MnSr2I6 [P-31m] by HISS => calculated electronic band gap 4.56 eV
sodium thiophosphate (Na3PS4) [Pmn21] by HSE06 => calculated electronic band gap 4.03 eV; vs measured: Na3PS4 (P-421c): band gap 4.05 eV (powder, UV-vis diffuse reflectance)
AgBi4LaS8 [R3m], cell parameters taken from LaIn4AgS8 by PBEsol => calculated electronic band gap 1.18 eV
Li2Nb2Se3S [P3m1], +3% uniaxial strain along [11-20] by HSE06 => calculated electronic band gap 1.01 eV